With vdW-DF-cx, we obtain for ZnPdO3 (#161) a formation energy of -0.85 eV/atom.

Calculations on CdB2O3F2 (#157) with HSE06 yield a theoretical band gap of 4.84 eV.

Calculations on Sr2Zn3As2O2 (#139) with r2SCAN+rVV10 yield a volume of 17.3 Å³/atom.

Calculations on Sr2BiFeO6 (#87) with r2SCAN+U yield a volume of 13.2 Å³/atom.

With r2SCAN, we obtain for Ca3V2O8 (tricalcium divanadate) (#12) a theoretical band gap of 3.93 eV. Experiment gives Ca3V2O8 (R3c) an optical gap of 3.55 eV (powder, UV-vis diffuse reflectance onset).

Calculations on Li2FeSiO4 (lithium iron orthosilicate) (#7) with r2SCAN+U yield a magnetic moment of 0.00 μB/atom.

Calculations on TiVN2 (#166) with r2SCAN yield a density of 5.68 g/cm³, an energy above competing phases of 27 meV/atom, a cohesive energy of 6.35 eV/atom and a states at Fermi level of 0.12 per eV per atom.

Calculations on LiYGe (#189) (non-spin-polarized) with r2SCAN yield a formation energy of -0.82 eV/atom.

Calculations on SiO2 (silicon(IV) oxide) (#122) with r2SCAN yield a bulk modulus of 26 GPa. Experimentally, SiO2 (amorphous, vitreous silica) has a bulk modulus of 37.4 GPa (298 K).

With r2SCAN+rVV10, we obtain for Y2CF2 (#166) a volume of 15.7 Å³/atom.

Calculations on NaMnSe2 (Pm) with r2SCAN+rVV10 yield a volume of 24.5 Å³/atom.

Calculations on NaReO4 (sodium rhenate(VII)) (#141) with r2SCAN+rVV10 yield a density of 5.07 g/cm³, an energy above competing phases of 37 meV/atom and a cohesive energy of 5.38 eV/atom. As measured, NaReO4 (I41/a) has a density of 5.39 g/cm³.

With r2SCAN, we obtain for Sr4Fe4O11 (#123) a formation energy of -2.32 eV/atom.

Calculations on PdCl3 (R-3c) with r2SCAN+rVV10 yield a density of 4.23 g/cm³, an energy above competing phases of 57 meV/atom and a cohesive energy of 2.68 eV/atom.

With r2SCAN, we obtain for Rb3Gd5O9 (P3m1) a largest atomic moment of 6.87 μB, a magnetisation of 0.00 T and a lead of parallel spins over the best other order of -4 meV per magnetic atom.

Calculations on AcCoO3 (#221) with r2SCAN+U yield a volume of 12.1 Å³/atom.

Calculations on FeCr2Se5 (#63) with PBEsol yield a largest atomic moment of 1.42 μB, a magnetisation of 0.00 T, a size of the spin polarisation at Fermi level of 0.0 % and a lead of parallel spins over the best other order of -12 meV per magnetic atom.

With r2SCAN, we obtain for NaZnN (#186) a density of 3.97 g/cm³, a cohesive energy of 2.54 eV/atom and a states at Fermi level of 0.018 per eV per atom.

With PBE, we obtain for MoF3 (molybdenum(III) fluoride) (#167) a theoretical least direct gap of 1.73 eV.

Calculations on Na2TeO4 (sodium tellurate(VI)) (#60) with r2SCAN yield a density of 4.34 g/cm³, an energy above competing phases of -22 meV/atom and a cohesive energy of 3.81 eV/atom. Experiment gives it a density of 4.28 g/cm³ (orthorhombic, measured density).

With r2SCAN, we obtain for Ti3ZnGa3Al3 (#38) a magnetic moment of 0.00 μB/atom.

Calculations on BiBeCl5 (#12) with r2SCAN+rVV10 yield a magnetic moment of 0.00 μB/atom.

With r2SCAN, we obtain for Fe2AsSe3 (#6) a magnetic moment of 0.00 μB/atom.

Calculations on type-VII clathrate SrB3C3 with r2SCAN yield a theoretical band gap of 0.00 eV.

With r2SCAN, we obtain for the (114) facet of YAu2Ga2 (#139) a work function of 3.98 eV.

Calculations on ordered Na0.5Li0.5AlTe2 (#121) with HSEsol yield a formation energy of -0.76 eV/atom.

With r2SCAN+U, we obtain for NiTcO3 (#155) a density of 6.49 g/cm³.

With r2SCAN, we obtain for ordered LiBa0.5Ca0.5N (#115) a formation energy of -0.64 eV/atom.

With r2SCAN, we obtain for Pd6BeZn2Tl (P4/nmm) a magnetic moment of 0.00 μB/atom.

With r2SCAN, we obtain for CaMgZnAs2 (#164) a magnetic moment of 0.00 μB/atom.

With r2SCAN, we obtain for Na4Bi2HgO8 (P2/m) a formation energy of -1.25 eV/atom.

With HSE06, we obtain for TlAgPb2F6 (P3m1) a theoretical least direct gap of 4.65 eV.